crystal; space group; system; lab value; theory; remark; highest-frequency Γ mode without LO–TO splitting [cm⁻¹]
MgPt2In; P4/mmm; -; -; SOGGA; without LO-TO splitting; 328
ordered MgS0.8Se0.2; R3m; -; -; SevenNet-l3i5 (machine-learned potential); without LO-TO splitting; 392
Lu3AlC (lutetium aluminum carbide); Pm-3m; keeping the Y3AlC lattice; -; SevenNet-l3i5 (machine-learned potential); without LO-TO splitting; 336
Al2SeSTe; Cc; -; -; DFT (r2SCAN); without LO-TO splitting; 459
BaPdP (barium palladium phosphide); P6_3/mmc; -; -; hybrid DFT (HSE06); without LO-TO splitting; 277
SnHf2SSe5; Cm; -; -; r2SCAN+D3(BJ); without LO-TO splitting; 297
Ca2Sb2O7; C2/m; -; -; Hartree-Fock; without LO-TO splitting; 969
CsCu3Se2 (cesium copper selenide); P-3m1; -; -; DFT (r2SCAN); without LO-TO splitting; 335
Ta3Pd2 intermetallic; I4/mmm; biaxially strained by -1% in the (001) plane; -; hybrid DFT (HSE06); without LO-TO splitting; 200
MnAgZnIn intermetallic; P4mm; -; -; DFT (PBEsol); "doubtful: it relaxed to a cell whose proportions differ from the given one's by over 8%; without LO-TO splitting"; 216
NiSi (nickel silicide); Pmmn; under +3% shear between [010] and [100]; NiSi (Pnma): highest zone-centre phonon 398 cm⁻¹ (film, Raman scattering at room temperature); PET-MAD-S 1.6 (machine-learned potential); without LO-TO splitting; 427
Mo7Ir; Pm-3; -; -; PET-MAD-S 1.6 (machine-learned potential); without LO-TO splitting; 256
Al2Ag2Se3S; Cm; at 2 GPa; -; DFT (r2SCAN); without LO-TO splitting; 394
CuBS2; I-42d; +0.75% biaxial strain in the (100) plane; -; DFT (r2SCAN); without LO-TO splitting; 647
BiSbTe5; Cm; ε_[010] = -1%, uniaxial; -; PET-MAD-S 1.6+D3(BJ) (machine-learned potential); without LO-TO splitting; 182
EuZn2GaSi (europium zinc gallium silicide); I4mm; -; -; DFT (r2SCAN); without LO-TO splitting; 340
ordered Zn2PI0.5Br0.5; I-4; -; -; PET-OMAD-S (machine-learned potential); without LO-TO splitting; 404
ordered Mg0.25Cd0.5Hg0.25S; Amm2; -; -; DFT (PBEsol); without LO-TO splitting; 327
ScGaZnO4; R3m; +0.75% biaxial strain in the (0001) plane; -; DFT (PBEsol); without LO-TO splitting; 647
Cs2BaMg2S4 (cesium barium magnesium sulfide); C2/m; -; -; r2SCAN+D3(BJ)-ATM; without LO-TO splitting; 392
Rb3AsSe4; I-43m; -; -; DFT (PBEsol); without LO-TO splitting; 271
MnCo2Sn intermetallic; Fm-3m; biaxially strained by +3% in the (001) plane; -; DFT (r2SCAN); without LO-TO splitting; 237
BiGaO3 (bismuth gallium oxide); Pcca; biaxially strained by -0.75% in the (010) plane; -; DFT (r2SCAN); without LO-TO splitting; 742
SrZn2 intermetallic; P6/mmm; -; -; BEEF-vdW; without LO-TO splitting; 142